Calculated properties

We ran SCAN0 on cubic antiperovskite Ca3GeO [Pm-3m] and found that its computed bandgap energy is 1.37 eV. In the lab, Ca3GeO (Imma) shows a band gap of 0.8 eV (powder, diffuse reflectance).
When Na3Ta2NbO9 [Cmmm] is calculated with DFT-PBEsol, the volume is 12.3 Å³ per atom.
When MgGa4As4Se [R3m] (constrained to the MgAl4As4Se lattice) is calculated with M06-SX, the computed bandgap energy is 1.31 eV.
When Co4PtNi [P6/mmm] (at 3 GPa) is calculated with EAM (force field) (remark: without LO-TO splitting), the maximum zone-center phonon frequency (no LO-TO splitting) is 323 1/cm.
We ran DFT-r2SCAN on GaPOS3 [P1] (+1.2% strain applied along the [001] axis) and found that its strain energy E_s is 0.311 meV atom⁻¹ and its stress along the uniaxial loading direction (positive for tension) is 0.397 GPa.
We ran MACE-MPA-0+D3(BJ) (machine-learned potential) on As4Se3 [R-3m] and found that its elastic stiffness constant C44 is 31.43 GPa and its ν_VRH is 0.300.
We ran DFT-PBEsol on Mn2Mo [I4/mmm] and found that its magnetic moment is 0.77 μB/atom.
When Ag2CdZn3AlGaS8 [P1] is calculated with r²SCAN+SOC (remark: doubtful: it includes the strain energy of another functional's geometry), the ΔH_f is -0.86 eV/atom.